DFT results

compound	space group	system	theory	cell volume per atom [Å³/atom]	experiment
rock-salt GaAs	Fm-3m	-	PET-MAD-S 1.6 (machine-learned potential)	19	GaAs (F-43m): volume = 22.59 Å³/atom (diffraction)
SnPbAuBr7	P1	-	r²SCAN-L	32	-
monoclinic aluminum bismuth selenide (AlBiSe)	P2₁/m	+2.4% axial strain in the [010] direction	DFT-LDA	29	-
Ca2LaBiO6	R-3	-	AM05	16	-
rhombohedral Hg₅S₄Te	R3m	-	r²SCAN+D3(BJ)-ATM	27	-
rhombohedral MgZnSeTe	R3m	-	GGA-PBEsol	27	-
orthorhombic intermetallic Co₅Pt	Cmmm	-	GGA-PBEsol	11	-
Mo3WN8	P-6m2	-	r²SCAN+rVV10+SOC	9	-
hexagonal intermetallic HfTiCu₄Al₂	P6̄m2	-	GGA-PBEsol	14	-
monoclinic AlGaSb₂O₈	P2	+0.5% equibiaxial strain in (001)	r²SCAN	10	-
antifluorite Na2Se	Fm-3m	-	GGA-PBEsol	26	volume = 26.31 Å³/atom (diffraction)
Sc2YN3	Immm	-	GGA-PBEsol	12	-
tetragonal GeSi₃	P4̄m2	-1.5% equibiaxial strain in (001)	GGA-PBEsol	20	-
LuCr2Si2	I4/mmm	-	r²SCAN	16	-
orthorhombic Cs₂KRbAu₄Se₄	Imm2	-	GGA-PBEsol	33	-
cubic intermetallic RuCu₂Ti	F4̄3m	-	HSE	13	-